Computed values

Ti2AgIn (space group P4mm), -1% uniaxial strain along [100] / PBE / density of states within about 0.2 eV of the Fermi energy 0.947 states/eV per atom / ⟨v<sub>F</sub>⟩ 2.706 10⁵ m/s
wurtzite ZnTe (space group P63mc) / PBEsol / average volume per atom 28 Å³/atom [experiment: volume 27.59 Å³/atom (diffraction)]
Ta3VC4 (space group P21/m), +2% biaxial strain in the (001) plane, other dimensions held / PBEsol / density of states within about 0.4 eV of the Fermi energy 0.399 states/eV per atom / strain energy 19.37 meV atom⁻¹ / mean in-plane stress σ<sub>∥</sub> (positive = tensile) 14.31 GPa
ordered MnSe<sub>0.5</sub>Te<sub>0.5</sub> (space group P-6m2), -1.2% [0001] uniaxial strain / AM05 / ⟨v<sub>F</sub>⟩ 3.198 10⁵ m/s / highest spin magnetic moment among all atomic sites 3.758 Bohr magnetons
PbTiO<sub>2</sub>S (space group P4/mmm) / r2SCAN / lowest zone-center optical phonon frequency (negative if imaginary) -314.0 1/cm
LuYOsAu (space group F-43m) / PET-MAD-S 1.6 (machine-learned potential) (remark: without LO-TO splitting) / ω<sub>max</sub>(Γ) 171 1/cm
α-cadmium(II) sulfate (space group Pmn2₁), under biaxial strain of +1% in the (100) plane / PBE / maximum distance from S to its first-shell neighbors 1.511 Å / perpendicular strain ε<sub>⊥</sub> along the (100) normal -0.736 %
half-Heusler MgCuSb (space group F-43m), +0.75% biaxial strain in the (001) plane / r2SCAN / density of states within about 0.2 eV of the Fermi energy 0.098 states/eV per atom
YSc2N3 (space group P-3m1), -2.4% biaxial strain in the (0001) plane, other dimensions held / MACE-MPA-0+D3(BJ) (machine-learned potential) / lowest zone-center optical phonon frequency (negative if imaginary) 164.7 1/cm
In3GaSe3S, sheet / PBEsol (remark: without LO-TO splitting) / ω<sub>max</sub>(Γ) 298 1/cm
Ag<sub>5</sub>AuIn<sub>2</sub> (space group C222), -1.6% [010] uniaxial strain / PBEsol / lattice parameter a 5.855 Å / cell parameter along the b axis 8.240 Å / lattice parameter c 5.867 Å / mass per unit volume 11.33 g/cm^3 / mean NN distance 2.911 Å / shortest bond length from Ag to its first coordination sphere 2.910 Å
Mn2FeCo (space group Pmmm) / SevenNet-l3i5 (machine-learned potential) (remark: doubtful: it relaxed to a cell whose proportions differ from the given one's by over 8%) / average volume per atom 11 Å³/atom
HgMnSSe (space group Cm), +3% biaxial strain parallel to (001) / PBEsol / average volume per atom 25 Å³/atom
ordered W<sub>0.5</sub>Mo<sub>0.5</sub>Si<sub>2</sub> (space group P2) / HSE06 / calculated bandgap energy 0.3 eV
NbW<sub>3</sub>Mo<sub>2</sub> (space group Amm2), +2.25% [010] uniaxial strain / r2SCAN / lattice parameter a 3.171 Å / cell parameter along the b axis 4.618 Å / lattice parameter c 13.37 Å / mass per unit volume 14.19 g/cm^3 / mean NN distance 2.717 Å / shortest bond length from Mo to its first coordination sphere 2.697 Å
IrCo<sub>3</sub> (space group R-3m) / PBE / density of states within about 0.2 eV of the Fermi energy 1.347 states/eV per atom / ⟨v<sub>F</sub>⟩ 2.849 10⁵ m/s / degree of spin polarisation around E<sub>F</sub> -40.04 % / highest spin magnetic moment among all atomic sites 1.765 Bohr magnetons